Computed values

A15 AuV$_3$, +0.8% equibiaxial strain in (110) / PBEsol / DOS within ~0.2 eV of E$_F$: 1.753 states/eV per atom / energy relative to the unstrained structure: 1.556 meV atom⁻¹ / average in-plane stress (σ$_{xx}$ + σ$_{yy}$)/2 (tensile > 0): 2.301 GPa
L12-ordered CoNi$_3$ / MACE-MPA-0 (machine-learned potential) / mean atomic volume: 11.0 Å3/atom
As$_2$BeP$_2$Pb$_2$Zn (P1, no. 1) / r2SCAN+SOC / formation energy from the elements: -0.09 eV/atom
copper(I) tetracyanoborate (P-43m, no. 215), -1.6% equibiaxial strain in (001) / PBEsol (remark: without LO-TO splitting) / maximum zone-center phonon frequency (no LO-TO splitting): 2269 1/cm
NbRu$_3$Ta$_2$Ti$_3$V$_3$ (Cmm2, no. 35) / PET-OMat-S (machine-learned potential) / formation energy from the elements: -0.31 eV/atom
GaBAs2 (R3m), at 5 GPa / PBEsol (remark: doubtful: the gap is so narrow that the bands may be crossed or inverted) / theoretical energy band gap: 0.09 eV
CsKCa2As2 (P4mm) / PBEsol / incompressibility: 23 GPa
I$_2$MoO$_2$ (C2/c, no. 15), under 4 GPa / r2SCAN / DOS within ~0.2 eV of E$_F$: 0.124 states/eV per atom
Au3Cu (Pm-3m), +1% biaxial strain in the (110) plane / PET-MAD-S 1.6 (machine-learned potential) / wavenumber of the lowest-lying optical phonon at the Brillouin zone centre (negative if imaginary): 71.69 1/cm
S$_2$Sc$_3$Se$_2$ (C2/m, no. 12), +3% equibiaxial strain in (001) / PBEsol / wavenumber of the lowest-lying optical phonon at the Brillouin zone centre (negative if imaginary): 99.86 1/cm
MgS$_6$V$_2$ (C2/m, no. 12), +3% equibiaxial strain in (001) / HSE06 / theoretical energy band gap: 1.42 eV
Be$_4$HgSe$_2$Te$_3$ (R3m, no. 160) / r2SCAN / formation energy from the elements: -0.44 eV/atom
AlPt$_6$Ta (P4/mmm, no. 123) / EAM (force field) / incompressibility: 221 GPa
SbTaY (P4/nmm, no. 129) / vdW-DF3-opt1 / DOS within ~0.2 eV of E$_F$: 0.510 states/eV per atom
AgCaCsTe$_2$ (I-4m2, no. 119) / r2SCAN / orientationally averaged effective hole mass (harmonic average): 0.968 m0
AuCuGeSe$_4$Zn (I-4, no. 82) / TPSSh / theoretical E$_g$ (direct): 0.441 eV
Mg$_4$SeTe$_3$ (Amm2, no. 38) / HSE06 / theoretical energy band gap: 2.76 eV
lanthanum lutetium oxide (P3m1, no. 156), under 6 GPa / PBEsol (remark: without LO-TO splitting) / maximum zone-center phonon frequency (no LO-TO splitting): 534 1/cm
BrCl$_2$F$_4$IK$_4$ (Amm2, no. 38) / LAK (remark: doubtful: it includes the strain energy of another functional's geometry) / formation energy from the elements: -2.11 eV/atom
Sb$_2$Se$_2$Te (R-3m, no. 166) / rVV10 / wavenumber of the lowest-lying optical phonon at the Brillouin zone centre (negative if imaginary): 42.68 1/cm
B20 nickel monosilicide (P2$_1$3, no. 198) / HSE12s / theoretical energy band gap: 0.00 eV [measured: NiSi (Pnma): band gap 0 eV (metallic, no gap)]
Au2AgSn (P4/mmm) / LDA / formation energy from the elements: -0.09 eV/atom
Mo2Ag2Cu (I4mm), at 12 GPa / HSE12s+SOC / mean atomic volume: 14.4 Å3/atom
γ-NOTa / r2SCAN / unit-cell edge length a: 13.06 angstrom / b-axis length: 3.857 angstrom / lattice constant c: 6.721 angstrom / mass per unit volume: 8.685 g/cm³ / mean nearest-neighbour distance: 1.944 angstrom / conventional-cell β: 107.7 deg [measured: a = 12.931, b = 3.874, c = 6.698 Å (powder X-ray diffraction, on the paper's own axes)]
Au$_3$Li (P4/mmm, no. 123) / PBEsol / c-axis resistivity–mean free path product: 12.33 10⁻¹⁶ Ω m²
Ru$_3$Ta$_2$W (Amm2, no. 38) / vdW-DF3-opt2 / DOS within ~0.2 eV of E$_F$: 0.763 states/eV per atom
δ′-NbN (P63/mmc), +0.75% uniaxial strain along [1-100] / r2SCAN / wavenumber of the lowest-lying optical phonon at the Brillouin zone centre (negative if imaginary): 170.8 1/cm
Mn2GaC (C2/m) / PBEsol (remark: doubtful: it relaxed to a cell whose proportions differ from the given one's by over 8%) / formation energy from the elements: -0.17 eV/atom
Nb$_3$S$_5$Se$_3$Ti (P3m1, no. 156) / r2SCAN+rVV10 / wavenumber of the lowest-lying optical phonon at the Brillouin zone centre (negative if imaginary): 16.43 1/cm
Be$_5$Se$_2$Te$_3$ (I-4m2, no. 119), under 12 GPa / PET-OMat-S (machine-learned potential) / directionally averaged lattice thermal conductivity κ$_L$ at 300 K: 45.45 W/m-K / phonon thermal conductivity perpendicular to the c-axis at 300 K: 52.84 W/m-K / average κ$_L$ at 300 K (isotopically pure): 56.26 W/m-K
Sc3Pd2Cu (P4/mmm) / rev-vdW-DF2 (remark: doubtful: it includes the strain energy of another functional's geometry) / formation energy from the elements: -0.74 eV/atom
AgCuSn (Pmc2$_1$, no. 26) / PET-OMat-S (machine-learned potential) / highest zone-center phonon frequency of the computed cell: 191.3 1/cm